First-principles data

## indium aluminum phosphide In3AlP4 (No. 121)
DD-RSH-CAM results
calculated band gap: 1.95 eV
lab value: In3AlP4 (alloy, P63mc): band gap 2.05 eV (nanostructure, 300 K, cathodoluminescence)

## cubic boron arsenide (No. 216), -1% biaxial strain in the (110) plane
HLE17 results
calculated band gap: 1.82 eV
lab value: unstrained BAs (zincblende, F-43m): band gap 1.82 eV

## Mg2SSe (No. 115), +1.2% uniaxial strain along [001]
DFT-HSE06 results
calculated band gap: 3.83 eV

## In2GeTe (No. 122), -0.8% biaxial strain in the (001) plane
HISS results
calculated band gap: 0.81 eV

## AgCuAl2 intermetallic (No. 160)
DFT-r2SCAN results
calculated band gap: 0.00 eV

## monoclinic yttria
rev-vdW-DF2 results
calculated band gap: 4.03 eV
lab value: Y2O3 (Ia-3): band gap 5.6 eV (approximate value)

## B7N6Sb (No. 160)
DFT-HSE06 results
calculated band gap: 0.00 eV

## niobium tungsten hafnium carbide NbWHfC3 (No. 156)
BEEF-vdW results
calculated band gap: 0.00 eV

## GeSi2C3 (No. 8), +2% biaxial strain in the (001) plane, other dimensions held
DFT-HSE06 results
calculated band gap: 1.26 eV

## TaCo2In intermetallic (No. 225), on the lattice of TaRu2In
HSE12s results
calculated band gap: 0.00 eV

## YZrNi4Ga2 intermetallic (No. 187)
DFT-HSE06 results
calculated band gap: 0.00 eV

## Ca2AuP (Fm-3m), on the lattice of Ba2AuP
DFT-HSE06 results
calculated band gap: 0.37 eV